DFT results

Calculations on cesium gold oxide (CsAuO) [I4/mmm, No. 139] with DFT-r2SCAN yield a cell parameter a of 10.22 Å and a lattice constant c of 6.210 Å. When it is measured, a = 10.16, c = 6.17 Å (diffraction).
Calculations on a gallium dopant on a silicon site in sodium aluminum silicide (NaAlSi) [P4/nmm, No. 129] (1 in 8) with DFT-r2SCAN yield a cell parameter a of 4.082 Å, a lattice constant c of 7.419 Å, an average distance from the impurity site to the 4 nearest atoms of 2.623 Å and a ΔV_atom/V_atom of 0.378 %.
With DFT-PBEsol, we obtain for an indium dopant on a tin site in tin cobalt oxide (SnCoO2) [R-3m, No. 166] (1 in 7) a cell parameter a of 2.960 Å, a lattice constant c of 19.03 Å, an average distance from the impurity site to the 2 nearest atoms of 2.271 Å and a ΔV_atom/V_atom of -0.448 %.
With DFT-PBEsol, we obtain for Mn substituting for Ti (site 2 of 3) in Ti3VSi4 [Pmmm] (8.33% Mn) a cell parameter a of 3.490 Å, a unit-cell parameter b of 4.163 Å, a lattice constant c of 7.495 Å, an average distance from the impurity site to the 12 nearest atoms of 2.672 Å and a ΔV_atom/V_atom of -1.129 %.
With DFT-PBE, we obtain for Ca4I2PSb [C2/m, No. 12] a cell parameter a of 15.29 Å, a unit-cell parameter b of 4.456 Å, a lattice constant c of 7.807 Å, a D_calc of 3.592 g cm⁻³, an avg. NN distance rNN of 3.020 Å and an average distance from Sb to its 6 nearest neighbors of 3.076 Å.
Calculations on L12 FeNi3 [Pm-3m, No. 221] with DFT (LDA) yield a cell parameter a of 3.450 Å. Experiment gives it a = 3.552 Å (ordered Cu3Au type).
With DFT-PBE, we obtain for a boron dopant on a carbon site in titanium niobium indium carbide (TiNbInC) [P-6m2, No. 187] (1 in 8) a cell parameter a of 3.156 Å, a lattice constant c of 14.47 Å, an average distance from the impurity site to the 6 nearest atoms of 2.204 Å and a ΔV_atom/V_atom of 0.778 %.
With DFT-PBE, we obtain for a niobium dopant on a zirconium site in zirconium titanium nitride (ZrTi2N3) [C2/m, No. 12] (1 in 5) a cell parameter a of 5.350 Å, a unit-cell parameter b of 9.263 Å, a lattice constant c of 3.085 Å, an average distance from the impurity site to the 6 nearest atoms of 2.209 Å and a ΔV_atom/V_atom of -0.992 %.
Calculations on orthorhombic calcium chloride [Pnnm, No. 58] with DFT-r2SCAN yield a cell parameter a of 6.241 Å, a unit-cell parameter b of 6.494 Å, a lattice constant c of 4.158 Å, a D_calc of 2.187 g cm⁻³, an avg. NN distance rNN of 2.745 Å and a minimum distance between any two atoms of 2.745 Å. In the lab, it shows a = 6.24, c = 4.2 Å (on the paper's own axes) and a density of 2.2 g/cm³ (hydrophilite, X-ray).
With DFT-PBE, we obtain for a mercury dopant on an indium site (4-fold site) in calcium indium oxide (Ca2In2O5) [Ima2, No. 46] (1 in 8) a cell parameter a of 15.40 Å, a unit-cell parameter b of 5.944 Å, a lattice constant c of 5.793 Å, an average distance from the impurity site to the 4 nearest atoms of 2.301 Å and a ΔV_atom/V_atom of 0.804 %.
With rev-vdW-DF2, we obtain for an oxygen dopant on a nitrogen site in boron nitride [Fmm2, No. 42] (under +0.75% of biaxial strain in the (010) plane, 1 in 12) a cell parameter a of 2.531 Å, a unit-cell parameter b of 6.222 Å, a lattice constant c of 4.377 Å, an average distance from the impurity site to the 3 nearest atoms of 1.506 Å and a ΔV_atom/V_atom of -5.151 %.
Calculations on hexagonal-diamond germanium [P6_3/mmc, No. 194] with DFT-PBEsol yield a cell parameter a of 4.007 Å, a lattice constant c of 6.606 Å, a D_calc of 5.252 g cm⁻³, an avg. NN distance rNN of 2.458 Å and a minimum interatomic distance excluding H atoms of 2.458 Å. In the lab, Ge (P63/mmc) shows a = 3.986, c = 6.577 Å (nanostructure, synchrotron X-ray diffraction). In the lab, Ge (α, Fd-3m) shows a density of 5.32 g/cm³.
Calculations on copper(I) chloride [P4_2/ncm, No. 138] with PBE+D3(BJ) yield a cell parameter a of 3.865 Å, a lattice constant c of 11.29 Å, a D_calc of 3.898 g cm⁻³, an avg. NN distance rNN of 2.161 Å and a mean spacing of neighbouring layers of 5.646 Å. In experiments on CuCl (cubic, F-43m), the density is 4.14 g/cm³ (298 K).
Calculations on F substituting for O (next to 1 Ti and 1 W) in TiWO5 [Pmn21] (10% F) with DFT-r2SCAN yield a cell parameter a of 3.815 Å, a lattice constant c of 12.79 Å and an average distance from the impurity site to the 2 nearest atoms of 2.011 Å.
Calculations on an arsenic dopant on a carbon site (site 4 of 5) in C5GeSi4 [Cm, No. 8] (1 in 15) with DFT-PBE yield a cell parameter a of 10.55 Å, a unit-cell parameter b of 3.179 Å, a lattice constant c of 7.772 Å, an average distance from the impurity site to the 4 nearest atoms of 2.253 Å and a ΔV_atom/V_atom of 4.857 %.
With DFT-r2SCAN, we obtain for Ti3NbC2 [Imm2] a cell parameter a of 6.105 Å, a unit-cell parameter b of 6.130 Å and a lattice constant c of 8.658 Å.
Calculations on Ge substituting for P in Al4N3P [P3m1] (1 in 4) with DFT-PBEsol yield a cell parameter a of 3.228 Å, a lattice constant c of 11.05 Å, an average distance from the impurity site to the 4 nearest atoms of 2.377 Å and a ΔV_atom/V_atom of -0.122 %.
Calculations on yttrium scandium aluminum nitride (YSc2AlN4) [P2/m, No. 10] with DFT-PBEsol yield a cell parameter a of 5.505 Å, a unit-cell parameter b of 3.180 Å and a lattice constant c of 5.544 Å.
Calculations on a bismuth dopant on a germanium site (next to 3 Ge and 1 Si) in CGe3Si2 [P3m1, No. 156] (1 in 12) with DFT-PBEsol yield a cell parameter a of 3.748 Å, a lattice constant c of 9.318 Å, an average distance from the impurity site to the 4 nearest atoms of 2.621 Å and a ΔV_atom/V_atom of 3.243 %.
With PBE+D3(BJ), we obtain for an antimony dopant on a tin site (next to 6 Se) in SSe3Sn2 [P3m1, No. 156] (1 in 8) a cell parameter a of 3.804 Å, a lattice constant c of 11.88 Å, an average distance from the impurity site to the 6 nearest atoms of 2.760 Å and a ΔV_atom/V_atom of 0.059 %.
Calculations on Mn2Co3Ni3 intermetallic [P-4m2, No. 115] with DFT-PBE yield a cell parameter a of 3.563 Å and a lattice constant c of 6.984 Å.
Calculations on a lanthanum dopant on a strontium site in SrPd5 intermetallic [P6/mmm, No. 191] (16.7% La) with DFT-r2SCAN yield a cell parameter a of 5.407 Å, a lattice constant c of 4.411 Å, an average distance from the impurity site to the 18 nearest atoms of 3.340 Å and a ΔV_atom/V_atom of -0.100 %.
With DFT-PBE, we obtain for GeN6Si2Zn3 [P31m, No. 157] a cell parameter a of 5.404 Å and a lattice constant c of 5.296 Å.
With DFT-PBEsol, we obtain for Al2AsP [P-4m2, No. 115] a cell parameter a of 3.946 Å and a lattice constant c of 5.577 Å.
With DFT-PBE, we obtain for a selenium dopant on a bromine site (site 2 of 2) in BrCl2Li3 [P3m1, No. 156] (1 in 8) a cell parameter a of 3.999 Å, a lattice constant c of 19.57 Å, an average distance from the impurity site to the 4 nearest atoms of 2.572 Å and a ΔV_atom/V_atom of -0.045 %.
With DFT-PBE, we obtain for CHfNZr [P4/mmm, No. 123] a cell parameter a of 3.270 Å and a lattice constant c of 4.620 Å.
Calculations on an aluminum dopant on a zinc site in cadmium zinc oxide (CdZnO2) [P3m1, No. 156] (1 in 9) with DFT-PBEsol yield a cell parameter a of 3.362 Å, a lattice constant c of 5.664 Å, an average distance from the impurity site to the 4 nearest atoms of 1.818 Å and a ΔV_atom/V_atom of -0.538 %.
Calculations on As substituting for Ge in zinc-blende SiGe [F-43m] (12.5% As) with DFT-PBE yield a cell parameter a of 5.620 Å, an average distance from the impurity site to the 4 nearest atoms of 2.479 Å and a ΔV_atom/V_atom of 0.372 %.
With DFT-PBE, we obtain for a sulfur dopant on a nitrogen site (next to 3 Al and 1 Ga) in gallium aluminum nitride (Ga2AlN3) [P3m1, No. 156] (1 in 12) a cell parameter a of 3.247 Å, a lattice constant c of 7.932 Å, an average distance from the impurity site to the 4 nearest atoms of 2.297 Å and a ΔV_atom/V_atom of 5.997 %.
Calculations on N substituting for O in ice VIII (H2O) [I41/amd] (6.25% N) with PBE+D3(BJ) yield a cell parameter a of 4.708 Å, a lattice constant c of 6.696 Å, an average distance from the impurity site to the 2 nearest atoms of 1.041 Å and a ΔV_atom/V_atom of -0.712 %.
With r²SCAN+D3(BJ), we obtain for a bromine dopant on a tellurium site (next to 3 Sb) in InSSbTe2 [R3m, No. 160] (1 in 14) a cell parameter a of 4.196 Å, a lattice constant c of 29.25 Å, an average distance from the impurity site to the 3 nearest atoms of 3.134 Å and a ΔV_atom/V_atom of 3.016 %.
With DFT-PBEsol, we obtain for tin on a lattice site in gray arsenic (1 in 32) a cell parameter a of 3.787 Å, a lattice constant c of 10.17 Å, an average distance from the impurity site to the 3 nearest atoms of 2.689 Å and a ΔV_atom/V_atom of 0.562 %.